compound & symmetry & functional & average volume per atom [Å^3/atom] & measured \\
\hline
La2Pt6Zn & P-3m1 & DFT (PBEsol) & 18.4 & - \\
MoW₂Nb & Fm3̄m, #225 & r2SCAN meta-GGA & 16.3 & - \\
Co2P2O7 & C2/m & MACE-MPA-0 (machine-learned potential) & 11.3 & volume 11.36 Å³/atom (298 K, diffraction) \\
ordered Ba₀.₅Ca₀.₅TiO₃ & Pmm2, #25 & MACE-MPA-0+D3(BJ) (machine-learned potential) & 12.4 & - \\
AlGaBaS₄ & P4/nbm, #125 & r2SCAN meta-GGA & 25.9 & - \\
SnCa₂Te₃ & P3̄m1, #164 & PET-OMat-S (machine-learned potential) & 33.1 & - \\
AlTlLi₂Se₄ & C2, #5 & DFT (PBEsol) & 24.9 & - \\
GaAgO₂ & I4̄2d, #122 & SevenNet-l3i5 (machine-learned potential) & 14.2 & GaAgO2 (Pna21): volume 13.59 Å³/atom (293 K, diffraction) \\